DFT results

| Crystal | Space group | Case | experiment | Functional | Remark | Result |
|---|---|---|---|---|---|---|
| rhombohedral HfWCSi | R3m, rhombohedral | - | - | r²SCAN | - | mean Fermi velocity 3.729 10⁵ m/s |
| HfZrSnS6 | P3m1 | - | - | HSE06@PBE | - | theoretical smallest direct gap 2.553 eV |
| Mg7Li | P-6m2 | -0.5% biaxial strain in the (0001) plane | - | PBE+D4 | - | density of states within about 0.2 eV of the Fermi level 0.389 states/eV per atom; energy relative to the unstrained cell 0.303 meV/atom; mean in-plane stress, positive in tension -0.415 GPa |
| monoclinic Nb2YLaO8 | C2, monoclinic | - | - | GGA-PBE | doubtful | mean electron mass 1.48 m_e |
| GaSc2N3 | P-3m1 | - | - | GGA-PBE | - | lowest optical phonon at the zone centre (negative if imaginary) 108.7 cm⁻¹ |
| Mn2HgSn | Pmmm | - | - | GGA-PBE | - | longest distance from Sn to its first shell of neighbours 3.118 Å |
| tetragonal AlGaCo2 | P4/mmm, tetragonal | uniaxial strain ε = +2% along [110] | - | PET-OMat-S (machine-learned potential) | without LO-TO splitting | top optical phonon 347 cm-1 |
| rutile VO2 | P42/mnm | - | - | PET-OMat-S (machine-learned potential) | doubtful: it relaxed to a cell whose proportions differ from the given one's by over 8% | lowest optical phonon at the zone centre (negative if imaginary) 174.8 cm⁻¹ |
| cubic Cu6NBr3 | Fm-3m, cubic | - | - | PET-OMat-S (machine-learned potential) | without LO-TO splitting | top optical phonon 562 cm-1 |
| trigonal NbTiZrN3 | P3m1, trigonal | sheared by +3.6% between the [11-20] and [0001] axes | - | rev-vdW-DF2 | - | density of states within about 0.2 eV of the Fermi level 0.397 states/eV per atom |
| tetragonal SrSbP | P4/nmm, tetragonal | - | - | r²SCAN | doubtful: the k-mesh, or the interpolation on it, may be too coarse | density of states within about 0.2 eV of the Fermi level 0.086 states/eV per atom |
| In2BSb2As | Imm2 | - | - | PET-MAD-S 1.6 (machine-learned potential) | - | energy of formation 0.10 eV/atom |
| Pd2As | Cmc21 | +1.5% biaxial strain in the (001) plane | - | r²SCAN | - | longest distance from As to its first shell of neighbours 3.017 Å; strain normal to the (001) plane -1.458 % |
| wurtzite GaP | - | - | GaP (P63mc): band gap = 2.19 eV (nanostructure, film, 10 K, photoluminescence excitation) | GGA-PBEsol | - | theoretical band gap 1.36 eV |
| BaSrF2Cl2 | Imma | +1% uniaxial strain along [010] | - | GGA-PBE | - | theoretical smallest direct gap 5.695 eV |
| hexagonal MoWSe2Te2 | P-6m2, hexagonal | biaxially strained by +1.2% in the (0001) plane | - | LDA | - | hole mass (harmonic mean over directions) 0.915 m_e; energy relative to the unstrained cell 3.531 meV/atom; mean in-plane stress, positive in tension 2.345 GPa |